Compound  Space group  Case  Method  Mean atomic volume [Å^3/atom]  experimental value
Al1 Ca2 Pt4 Si3  P4̄m2, no. 115  -  r2SCAN  17.6  -
Cr1 Pb15 Te16  Im3̄m, no. 229  -  HSEsol  32.7  -
Cu2 Sn1 Te4 Tl2  Fmm2, no. 42  -  r2SCAN  29.2  -
Zr32C4O12Cl  Cm  no spin  r2SCAN  16.3  -
Zn2SnGeN4  Pc  -  r2SCAN+rVV10  12.3  -
Ba1 Bi1 Cu1  P6₃/mmc, no. 194  -  r2SCAN+rVV10  30.2  volume 30.43 Å³/atom (diffraction)
Hf1 N7 Ti6  R3̄, no. 148  -  r2SCAN  9.8  -
Ge1 Te6 Ti1  C2/m, no. 12  -  r2SCAN+rVV10  29.8  -
BaCa2Br6  P-31m  -  r2SCAN+rVV10  36.0  -
Ca6 Hf1 O8  Fm3̄m, no. 225  -  r2SCAN+rVV10  14.3  -
Cd1 Te2  Pa3̄, no. 205  -  r2SCAN+rVV10  30.8  -
C2 Sc2 W1  C2/c, no. 15  -  r2SCAN  14.0  -
Cu5Al  P-62m  -  r2SCAN  11.8  -
Al2 Se6 Zn3  R3, no. 146  -  r2SCAN+rVV10  23.5  -
ZrW2O8  P213  -  HSE06  17.7  volume 17.44 Å³/atom (diffraction)
As1 Sb4 Te7  P3̄m1, no. 164  -  vdW-DF3-opt2  31.3  -